Simulation summary

At the DFT (PBEsol) level, orthorhombic FeK2O3 [Cmcm] shows a density of 2.849 g/cm³, a mean distance to the nearest neighbour of 2.036 Å, a lattice constant a of 11.19 Å, a lattice constant b of 6.679 Å, a lattice constant c of 5.679 Å and a mean distance from the K site to its 4 nearest neighbours of 2.747 Å.
According to DFT (PBE), orthorhombic ReW [Cmmm] (at a pressure of 16 GPa) has a density of 20.64 g/cm³, a mean distance to the nearest neighbour of 2.679 Å and a shortest distance from W to another atom of 2.679 Å.
At the rev-vdW-DF2 level, GaN [Fmm2] shows a density of 5.053 g/cm³, a mean distance to the nearest neighbour of 1.856 Å, a lattice constant a of 3.271 Å, a lattice constant c of 5.477 Å and a mean distance from the Ga site to its 3 nearest neighbours of 1.858 Å. As measured, GaN (P63mc) has a density of 6.1 g/cm³ (298 K).
According to DFT (PBE), triclinic Pb11Si [P1] has a density of 10.36 g/cm³, a mean distance to the nearest neighbour of 3.378 Å, a lattice constant a of 6.136 Å, a lattice constant b of 7.877 Å, a lattice constant c of 8.647 Å and a mean distance from the Pb site to its 4 nearest neighbours of 3.431 Å.
According to DFT (PBE), rhombohedral ordered In0.6Al0.4As [R3m] has a density of 4.753 g/cm³, a mean distance to the nearest neighbour of 2.553 Å, a lattice constant a of 4.241 Å, a lattice constant c of 52.01 Å and a mean distance from the As site to its first shell of neighbours of 2.586 Å.
At the DFT (PBEsol) level, cubic SrF2 [Fm-3m] (+1.6% biaxial strain in the (110) plane) shows a density of 4.271 g/cm³, a mean distance to the nearest neighbour of 2.497 Å, a shortest distance from F to its first shell of neighbours of 2.497 Å, a longest distance from F to its first shell of neighbours of 2.529 Å and a strain normal to the (110) plane of -1.352 %. Experimentally, unstrained SrF2 (CaF2 type, Fm-3m) has a density of 4.18 g/cm³.
At the DFT (PBE) level, hexagonal CoMn [P-6m2] (remark: doubtful) shows a density of 9.089 g/cm³, a mean distance to the nearest neighbour of 2.434 Å, a lattice constant a of 2.467 Å, a lattice constant c of 3.948 Å and a mean distance from the Mn site to its 12 nearest neighbours of 2.450 Å.
At the DFT (PBEsol) level, orthorhombic Li2O3Si [Cmc2_1] shows a density of 2.534 g/cm³, a mean distance to the nearest neighbour of 1.726 Å, a lattice constant a of 9.391 Å, a lattice constant b of 5.382 Å, a lattice constant c of 4.666 Å and a mean distance from the Li site to its 5 nearest neighbours of 2.142 Å. Measurements on it find a density of 2.52 g/cm³ and a = 9.394, b = 5.404, c = 4.649 Å (298 K, diffraction, on the paper's own axes).
At the DFT (r2SCAN) level, Ba3SrHf2O8 [Amm2] shows a density of 7.186 g/cm³, a mean distance to the nearest neighbour of 2.226 Å, a lattice constant a of 5.848 Å, a lattice constant b of 5.848 Å, a lattice constant c of 13.30 Å and a mean distance from the Hf site to its 6 nearest neighbours of 2.077 Å.
At the DFT (PBE) level, Pd2Ni2GeSi3 [Pm] shows a density of 7.209 g/cm³, a mean distance to the nearest neighbour of 2.360 Å, a lattice constant a of 5.452 Å, a lattice constant b of 3.426 Å, a lattice constant c of 6.007 Å and a β of the conventional cell of 90.31 °.
At the DFT (PBEsol) level, orthorhombic Be4MgSSe4 [Imm2] shows a density of 3.786 g/cm³, a mean distance to the nearest neighbour of 2.231 Å, a lattice constant a of 3.660 Å, a lattice constant b of 3.680 Å, a lattice constant c of 26.59 Å and a mean distance from the Mg site to its 4 nearest neighbours of 2.466 Å.
At the r²SCAN+D3(BJ) level, monoclinic I3P3Ti2 [Pm] shows a density of 4.538 g/cm³, a mean distance to the nearest neighbour of 2.514 Å, a lattice constant a of 7.068 Å, a lattice constant b of 3.470 Å, a lattice constant c of 8.641 Å and a β of the conventional cell of 100.6 °.
According to DFT (r2SCAN), trigonal ordered GaP0.5As0.5 [P3m1] (P3m1 ordering, 33% unlike pairs) has a density of 4.747 g/cm³, a mean distance to the nearest neighbour of 2.387 Å, a lattice constant a of 3.930 Å and a lattice constant c of 19.25 Å.
At the DFT (PBEsol) level, VOS [Cmmm] shows a density of 4.279 g/cm³, a mean distance to the nearest neighbour of 2.047 Å, a lattice constant a of 6.428 Å, a lattice constant b of 8.300 Å, a lattice constant c of 2.880 Å and a mean distance from the S site to its 3 nearest neighbours of 2.316 Å.
At the DFT (PBEsol) level, Na2CaZrO4 [P-1] shows a density of 3.884 g/cm³, a mean distance to the nearest neighbour of 2.192 Å, a lattice constant a of 6.648 Å, a lattice constant b of 7.423 Å and a lattice constant c of 7.438 Å.
At the DFT (LDA) level, YFe2CoH6 [Amm2] shows a density of 6.326 g/cm³, a mean distance to the nearest neighbour of 1.672 Å, a lattice constant a of 4.292 Å, a lattice constant b of 3.363 Å, a lattice constant c of 9.659 Å and a mean distance from the Fe site to its first shell of neighbours of 1.757 Å.